First-principles data

hexagonal B1 N3 Zr4 (P63/mmc, No. 194)
functional: r²SCAN
volume: 12.9 Å³/atom

orthorhombic Cd1 Hg2 S1 Te2 (Imm2, No. 44)
functional: r²SCAN+rVV10
volume: 31.3 Å³/atom

orthorhombic Ba1 F4 Mg1 (Cmcm, No. 63)
functional: r²SCAN+rVV10
volume: 13.9 Å³/atom
experiment: Ba1 F4 Mg1 (Cmc21): volume = 14.43 Å³/atom (10 K, diffraction)

Ba2Pd12Ge7 (P-6)
functional: r²SCAN
volume: 17.6 Å³/atom

triclinic As1 Ca1 P2 (P-1, No. 2)
functional: r²SCAN
volume: 21.3 Å³/atom

monoclinic F6 Na3 Tl1 (P21/c, No. 14)
functional: r²SCAN
volume: 13.9 Å³/atom

Mg3PtAg2 (P-3m1)
functional: r²SCAN
volume: 17.1 Å³/atom

Ti5NbC3 (C2/m)
functional: r²SCAN
volume: 13.5 Å³/atom